Computed values

Calculations on Sr2TaSnO6 (P4/mmm) with r2SCAN (remark: doubtful: it includes the strain energy of another functional's geometry) yield an energy of formation of -2.8 eV/atom. Calculations on Li2HfWO6 (R3, #146) with PBE yield an energy of formation of -2.6 eV/atom. Calculations on Ga2Al4PAs5 (P3m1, #156) with SCAN (remark: doubtful: it includes the strain energy of another functional's geometry) yield an energy of formation of -0.5 eV/atom. With PET-OMat-S (machine-learned potential), we obtain for Ru3Si2 (P-6m2, #187) an energy of formation of -0.1 eV/atom. Calculations on LiNbO3-type MgTiO3 with PBEsol yield an energy of formation of -3.1 eV/atom. When MgTiO3 (R-3) is measured, the formation enthalpy is -1570 kJ/mol (298 K, Kubaschewski's thermochemical tables). With PBE, we obtain for Rb2CuAsCl6 (P-3m1) (remark: doubtful: it includes the strain energy of another functional's geometry) an energy of formation of -1.1 eV/atom. With PBE, we obtain for BiPb2TaO6 (Fm-3m) (remark: doubtful: it includes the strain energy of another functional's geometry) an energy of formation of -1.6 eV/atom. Calculations on ordered In0.625Ga0.375S (P3m1, #156) with LDA (remark: doubtful: it includes the strain energy of another functional's geometry) yield an energy of formation of -0.6 eV/atom.